## ordered Hf₀.₅Zr₀.₅O₂ (P2₁/c)
r²SCAN results
remark: doubtful: it includes the strain energy of another functional's geometry
energy relative to the Pc phase: 29.98 meV atom⁻¹

## LiMnF₃ (R-3)
PBE results
remark: not the ground state
crystallographic density Dx: 3.406 g/cm^3
mean nearest-neighbour distance: 2.029 Å
a-axis lattice constant: 5.330 Å
unit-cell parameter c: 14.13 Å
shortest Mn–X distance (X any atom): 2.083 Å

## ordered Ta₀.₅Nb₀.₅Co₂ (F-43m), nonmagnetic calculation
PBEsol results
volume per atom: 12 Å³ per atom

## ordered Mg₀.₁₂₅Cd₀.₈₇₅O (P3m1)
r²SCAN results
E_form: -1.4 eV/atom

## Lu₂Se₃ (R-3c)
TPSS results
remark: doubtful: the result may have an error that comes from the set-up or the analysis
CBM effective mass: 0.59 m_0

## ordered Sn₀.₇₅Si₀.₂₅ (P3m1)
SCAN results
volume per atom: 31 Å³ per atom

## BAlN₂ (P3m1)
LDA results
E_form: -1.3 eV/atom

## CaFCl (P63/mmc), +0.75% uniaxial strain along [1-100]
PET-OMAD-S (machine-learned potential) results
volume per atom: 18 Å³ per atom
experiment: unstrained CaFCl (P4/nmm): volume = 17.23 Å³/atom (diffraction)

## ordered Zn₀.₅Hg₀.₅S (P3m1)
PBE results
wavenumber of the lowest-lying optical phonon at the Brillouin zone centre (negative if imaginary): 38.55 cm^-1

## CsCuO (Cmcm)
SevenNet-0 (machine-learned potential) results
volume per atom: 27 Å³ per atom
experiment: volume = 25.60 Å³/atom (diffraction)

## Ni₃AgMg₄ (Cmmm)
PET-OMat-S (machine-learned potential) results
remark: without LO-TO splitting
highest phonon wavenumber at q = 0 (without LO–TO splitting): 309 cm^-1

## CuAu-ordered GaP₀.₅As₀.₅, uniaxial [001] strain of +1%
HSE06@PBE results
calculated VBM–CBM gap: 1.8 eV
experiment: unstrained GaP0.5As0.5 (alloy, F-43m): band gap = 2.0 eV (300 K)